Simulation summary

CrCl3, two-dimensional (2D) nanosheet by HSEsol => computed band-gap energy 3.9 eV
YAsSe2Te2 (P-6m2) by r²SCAN => computed band-gap energy 0.0 eV
InGaN2 (P4/mmm), cell parameters taken from InScN2 by GGA-PBEsol (remark: doubtful) => DOS within ~0.2 eV of EF 0.140 states/eV per atom
anatase TiO2 (I41/amd) by GW (G0W0 from PBE) => computed min. direct gap 4.038 eV; vs lab value: smallest direct gap = 3.98 eV (anatase, experiment quoted from earlier work)
InAl3P4 (R3m), cell parameters taken from InGa3P4 by TPSS => computed band-gap energy 1.3 eV
SnSi2O6 (C2), uniaxial strain ε = -2% along [001] by GGA-PBEsol => atomic volume 14 Å3/atom
W (Im-3m) by GGA-PBEsol => atomic volume 16 Å3/atom; vs lab value: volume = 15.85 Å³/atom (diffraction)
NaLa2VO6 (C2/m) by PBE+U => highest spin magnetic moment among all atomic sites 0.000 μ_B
MnFePtNi (Pmmm) by GGA-PBE (remark: not the ground state) => magnetization M 1.4 Bohr magnetons per atom
PbF2 (Fm-3m) by SCAN (remark: doubtful) => hole eff. mass (directional harmonic avg.) 4.445 m₀
V2WC3 (P-62c) by PET-OMAD-S (machine-learned potential) => formation energy per atom -0.3 eV atom⁻¹
TaVS5 (Pmm2), under an applied pressure of 9 GPa by DFT-LDA => DOS within ~0.4 eV of EF 0.570 states/eV per atom, highest spin magnetic moment among all atomic sites 0.000 μ_B
Pb2ZrNbO6 (Fm-3m) by GGA-PBE => crystallographic density Dx 8.153 g/cm3, mean nearest-neighbour (NN) spacing 2.212 Å, cell length a 8.271 Å, avg. NN distance at the Nb site (6 neighbors) 2.023 Å
NbMo5 (Cmmm) by GGA-PBE => DOS within ~0.2 eV of EF 0.525 states/eV per atom
ZrMoN2 (R-3m), +2.25% shear strain between [0001] and [11-20] by PET-OMat-S (machine-learned potential) => E_strained − E_unstrained 3.363 meV per atom, shear component of the stress tensor 4.246 GPa
ScGaO3 (Cm) by MACE-MPA-0+D3(BJ) (machine-learned potential) => atomic volume 11 Å3/atom
In4GaAlN6 (Cm), -3.6% [100] uniaxial strain, lateral dimensions fixed by PET-MAD-S 1.6 (machine-learned potential) => E_strained − E_unstrained 15.56 meV per atom, stress along the uniaxial loading direction (positive for tension) -10.08 GPa
AlSb, +3% biaxial strain parallel to (001) by SCAN => hole eff. mass (directional harmonic avg.) 0.166 m₀, E_strained − E_unstrained 13.69 meV per atom, average in-plane stress (σxx + σyy)/2 (tensile > 0) 2.408 GPa; vs lab value: unstrained AlSb (zincblende, F-43m): hole mass = 0.4 m_e (300 K)
MnRu3 (P4/mmm) by GGA-PBE => DOS within ~0.4 eV of EF 1.062 states/eV per atom, highest spin magnetic moment among all atomic sites 2.553 μ_B
Ba2Ni5Ge4 (C2/m), +1.6% biaxial strain in the (010) plane, other dimensions held by PET-OMat-S (machine-learned potential) => E_strained − E_unstrained 4.728 meV per atom, average in-plane stress (σxx + σyy)/2 (tensile > 0) 2.109 GPa
Os2InZn4Ga (R-3m) by r²SCAN => DOS within ~0.2 eV of EF 0.470 states/eV per atom
AlIn3O6 (R3) by r²SCANh => computed min. direct gap 3.553 eV
wurtzite GaSb (P63mc) by DFT-LDA => B0 55 GPa; vs lab value: GaSb (6-coordinate): bulk modulus = 58.8 GPa (high-pressure phase)
CoPt (Pm-3m) by SCAN => DOS within ~0.2 eV of EF 0.709 states/eV per atom, average band velocity magnitude at EF 4.931 10⁵ m/s, spin polarisation near the Fermi level -75.70 %, highest spin magnetic moment among all atomic sites 2.159 μ_B; vs lab value: CoPt (CuAuI type, P4/mmm): ordered moment = 1.6 μB (for Co, atomically ordered)